First-principles data

| Crystal | Space group | Method | Volume [Å³ per atom] | lab value |
|---|---|---|---|---|
| elpasolite Cs<sub>2</sub>NaScBr<sub>6</sub> | - | r2SCAN+rVV10 | 33.1 | - |
| orthorhombic Ba<sub>4</sub>Tb<sub>2</sub>Cd<sub>3</sub>S<sub>10</sub> | Cmc2<sub>1</sub>, orthorhombic | r2SCAN+rVV10 | 26.1 | - |
| SrGdCuSe2S | Cmcm | r²SCAN | 23.6 | - |
| La6SbS4 | Cmcm | r2SCAN+rVV10 | 27.9 | - |
| rhombohedral Sr<sub>2</sub>Eu(AsO<sub>4</sub>)<sub>2</sub> | R-3m, rhombohedral | r²SCAN | 13.9 | - |
| Ba5IrIn | C2/c | r²SCAN | 48.5 | - |
| Tl3Ce2PaS6 | C2/m | r2SCAN+rVV10 | 27.8 | - |
| orthorhombic SrMn<sub>2</sub>CrF<sub>8</sub> | Cmmm, orthorhombic | r2SCAN+U | 14.7 | - |
| C10H9F3N2O | P21 | r2SCAN+rVV10 | 9.3 | - |
| tetragonal Cr<sub>4</sub>MnRh<sub>15</sub> | P4/mmm, tetragonal | r²SCAN | 13.6 | - |
| orthorhombic Y<sub>3</sub>Ag<sub>2</sub>Al<sub>9</sub> | Immm, orthorhombic | r²SCAN | 19.3 | - |
| monoclinic Nd<sub>2</sub>Ni<sub>5</sub>B<sub>4</sub> | C2/m, monoclinic | r²SCAN | 12.3 | volume = 12.45 Å³/atom (diffraction) |
| triclinic CsMgFe<sub>2</sub>I<sub>8</sub> | P1, triclinic | r2SCAN+U+rVV10 | 38.9 | - |
| tetragonal Sc<sub>4</sub>TiAs<sub>5</sub> | I4/m, tetragonal | r²SCAN | 19.8 | - |
| triclinic C<sub>11</sub>H<sub>9</sub>ClN<sub>2</sub>O<sub>4</sub> | P-1, triclinic | r2SCAN+rVV10 | 10.0 | - |
| cubic ScNi<sub>4</sub>Sb | F-43m, cubic | r²SCAN | 13.4 | - |
| PdAu6In | Amm2 | r²SCAN | 17.5 | - |
| tetragonal V<sub>2</sub>CrSi | P4<sub>2</sub>/mmc, tetragonal | r²SCAN | 12.3 | - |
| tetragonal Sc<sub>2</sub>CrInC | P4/mmm, tetragonal | r²SCAN | 17.0 | - |
| orthorhombic HfCoRhCu | Pmmm, orthorhombic | r²SCAN | 13.8 | - |
| orthorhombic BaLaCuTeSe<sub>2</sub> | Pnma, orthorhombic | r2SCAN+rVV10 | 27.9 | - |
| orthorhombic Ba<sub>2</sub>NiIrIn<sub>4</sub> | Amm2, orthorhombic | r²SCAN | 26.1 | - |
| tetragonal LiYPtGe<sub>2</sub> | I-4m2, tetragonal | r²SCAN | 17.6 | - |
| monoclinic Tl<sub>3</sub>ErSc<sub>2</sub>Se<sub>6</sub> | C2/m, monoclinic | r2SCAN+rVV10 | 26.4 | - |